Computed values

HSE predicts that KCuH3 in I4/mmm has a calculated min. direct gap of 1.21 eV.
r²SCAN+D4 gives Al2CF2 in P-3m1 a calculated min. direct gap of 1.50 eV.
HSE gives LiMgN in F-43m a calculated min. direct gap of 3.69 eV, a crystal density of 2.48 g/cm3 and a decomposition energy (negative if stable) of -71 meV/atom. As measured, LiMgN (alloy, Fm-3m) has a band gap of 3.2 eV (photoacoustic spectroscopy). As measured, LiMgN (antifluorite type) has a density of 2.41 g/cm³.
HSE gives lambda-Ta2O5 a calculated min. direct gap of 3.76 eV. When Ta2O5 (Amm2) is measured, the band gap is 4.0 eV (powder, diffuse reflectance).